Computed values

When Pb2MgZnS4 (Pm) (in the unit cell of Pb2MgZnSe4) is calculated with DFT-PBEsol (remark: doubtful: a control may not isolate what it is meant to, or may not be quite as described), the calculated minimum direct band gap is 2.002 eV.

We ran HSE12s on Rb2Cd2PAs (P3m1) and found that its calculated minimum direct band gap is 0.330 eV.

When LaAuOS (Cmme) is calculated with DFT-HSE06, the calculated minimum direct band gap is 1.711 eV.

We ran N12 on Rb2MgPo2 (Ibam) and found that its calculated minimum direct band gap is 1.460 eV.

We ran PBE0 on Sn4Pb2STe5 (P3m1) (+3% uniaxial strain along [11-20]) and found that its calculated minimum direct band gap is 1.116 eV.

When BaSrZrS4 (I4mm) is calculated with GLLB-SC, the calculated minimum direct band gap is 1.821 eV.

When magnesium iron hexahydride (Mg2FeH6) (Fm-3m) is calculated with WC, the calculated minimum direct band gap is 1.815 eV.

We ran DFT-HSE06 on copper germanium sulfide (Cu2GeS3) (Imm2) (P = 5 GPa) and found that its calculated minimum direct band gap is 0.868 eV. Experimentally, Cu2GeS3 (Cc) at ambient pressure has a band gap of 1.59 eV (exciton photoluminescence).

We ran PBE0-1/3 on Cd3ZnSSe3 (P3m1) (uniaxial strain ∥ [1-100]: +1.5%) and found that its calculated minimum direct band gap is 2.760 eV.

We ran DFT-PBEsol on GeTeF6 (R-3) (P = 10 GPa) and found that its calculated minimum direct band gap is 2.485 eV.

When Mg4Sn3GeAs8 (P1) (uniaxial strain ∥ [001]: +2%) is calculated with DFT-PBEsol, the calculated minimum direct band gap is 0.539 eV.

We ran rev-vdW-DF2 on Ac2SiI2 (P-3m1) (+1% biaxial strain in the (0001) plane) and found that its calculated minimum direct band gap is 0.373 eV.

When monoclinic Y2O3 (C2/m) is calculated with DFT (LDA), the calculated minimum direct band gap is 4.128 eV. When Y2O3 (cubic, Ia-3) is measured, the band gap is 5.6 eV.

We ran DFT-PBEsol on AgCuAl2S4 (I-42m) and found that its calculated minimum direct band gap is 1.299 eV.

When dicyanogen (C2N2) (Pbca) (P = 0.5 GPa) is calculated with RS-DDH, the calculated minimum direct band gap is 8.297 eV.

When In2Al6AsPSb6 (Cm) is calculated with SOGGA11-X, the calculated minimum direct band gap is 2.288 eV.

When SiTe (Cmc21) (+1.5% uniaxial strain along [001], other dimensions held) is calculated with rev-vdW-DF2, the calculated minimum direct band gap is 0.415 eV.

When Rb2TaSBr5 (I4mm) (in the unit cell of Cs2TaSBr5) is calculated with CAM-B3LYP, the calculated minimum direct band gap is 5.908 eV.

When TiS2 (R-3m) (at 1 GPa) is calculated with HSE06+D3(BJ), the calculated minimum direct band gap is 1.199 eV.

We ran DFT-HSE06 on LuAlB2O6 (R-3) and found that its calculated minimum direct band gap is 7.870 eV.

When Be2Zn5S7 (R3m) ((0001) biaxial strain, ε = +2%) is calculated with DFT-PBEsol, the calculated minimum direct band gap is 2.483 eV.

When a two-dimensional structure of SnSiS2Se2 is calculated with HSEsol, the calculated minimum direct band gap is 1.321 eV.

We ran DD-RSH-CAM on C2H6Zn (P21/c) and found that its calculated minimum direct band gap is 7.405 eV.

When lanthanum niobate (LaNbO4) (I4_1/amd) (in the unit cell of LuNbO4) is calculated with WC, the calculated minimum direct band gap is 4.275 eV. In experiments on LaNbO4 (C2/c), the optical gap is 4.35 eV (from a fit that allows for excitons, at an unstated temperature, by diffuse reflectance, on a powder).